Computed values

Crystal, Symmetry, System, Method, Remark, Result, experiment
YPdGeSi, #63, under biaxial strain of +0.5% in the (010) plane, DFT-r2SCAN, -, maximum first-shell Si–neighbour separation r_max 2.426 angstrom; ε⊥ (normal to the (010) plane) -0.602 %, -
ordered In0.8Al0.2P0.8As0.2, #160, under biaxial strain of +1% in the (11-20) plane, DFT-PBEsol, -, conduction-band effective mass 0.05 mₑ, -
Ta5Mn, Cmmm, -, DFT-PBEsol, -, density of electronic states g(E) within roughly 0.2 eV on either side of the Fermi level 0.994 states/eV per atom, -
CuVF6, #148, -, TM, -, E_f -2.40 eV atom⁻¹, -
LaLuO3, #74, -, MACE-MPA-0 (machine-learned potential), -, volume per atom 14.8 A^3/atom, -
MoPt2Se6, #12, -, r2SCAN+rVV10, -, E_f -0.40 eV atom⁻¹, -
CsPbI3, #63, under biaxial strain of -0.8% in the (001) plane, DFT-r2SCAN, -, maximum first-shell Cs–neighbour separation r_max 4.029 angstrom; ε⊥ (normal to the (001) plane) 0.545 %, -
Ca2Ni6SnC, #166, under biaxial strain of -2.4% in the (0001) plane, DFT-r2SCAN, -, strain-induced change in total energy 9.789 meV per atom; avg. in-plane stress (+ = tension) -4.548 GPa, -
C10H8Br2Fe, #4, -, rVV10, without LO-TO splitting, top zone-centre optical mode 3164 cm^-1, "highest zone-centre phonon 3110 cm⁻¹ (powder, 295 K, FTIR in KBr pellet)"
NiAlSn, F-43m, on the lattice of NiAlGe, DFT-HSE06, -, magnetization M 0.00 μB per atom, -
PdPt6, #12, -, DFT-PBEsol, -, density of electronic states g(E) within roughly 0.2 eV on either side of the Fermi level 1.788 states/eV per atom, -
MnNiSi4, #123, -, r2SCAN+SOC, -, density of electronic states g(E) within roughly 0.2 eV on either side of the Fermi level 0.432 states/eV per atom, -
ordered Sr0.5Ca0.5Mg2Cu2, #2, -, DFT-HSE06, -, volume per atom 22.8 A^3/atom, -
LaTiNO2, #24, "+3% (001) biaxial strain, out-of-plane dimension fixed", DFT-r2SCAN, doubtful, hole effective mass (harmonic mean over directions) 1.004 mₑ, -
Al3B3P4As2, #156, -, DFT-r2SCAN, -, volume per atom 16.7 A^3/atom, -
S, #154, "+4.5% (11-20) biaxial strain, out-of-plane dimension fixed", r2SCAN+D3(BJ), doubtful, conduction-band effective mass 0.59 mₑ, -
CaLa2Zn6, #191, under uniaxial strain of +1.5% in the [0001] direction, DFT-r2SCAN, -, lattice parameter a 7.811 angstrom; lattice constant c 3.856 angstrom; volumetric mass density 5.788 g cm⁻³; mean NN distance 2.790 angstrom; shortest Ca–neighbor distance in the first coordination shell 3.209 angstrom; maximum first-shell Ca–neighbour separation r_max 3.209 angstrom, -
FePd2Cu, I4/mmm, spins 90° spiral, DFT-HSE06, -, largest single-site spin moment (m_max) 3.615 μ_B; energy difference E − E(ferromagnetic start) 65.81 meV per Fe atom, -
Co3Ga, Cmcm, spins ferromagnetic, DFT-PBEsol, -, volume per atom 11.1 A^3/atom, -
KHgS, #12, -, DFT-PBEsol, doubtful, average high-frequency dielectric constant 6.525; orientationally averaged refractive index in the long-wavelength limit 2.554, -
SiGe5O12, #8, -, HSE03, -, computed band gap Eg 5.22 eV, -
Mg2GdCu, #139, using the Mg2GdAg cell parameters, LDA+U, -, density of electronic states g(E) within roughly 0.4 eV on either side of the Fermi level 0.514 states/eV per atom; largest single-site spin moment (m_max) 7.037 μ_B, -
C3H9ClSi, P21/m, -, HSE06+BSE, -, electron–hole binding energy of the lowest direct excitonic state 1.555 eV; EX (lowest bright state) 6.099 eV; refractive index at 589 nm including excitonic effects 1.668, -
Ba4SSe3, R-3m, -, DFT-r2SCAN, -, E_f -2.40 eV atom⁻¹, -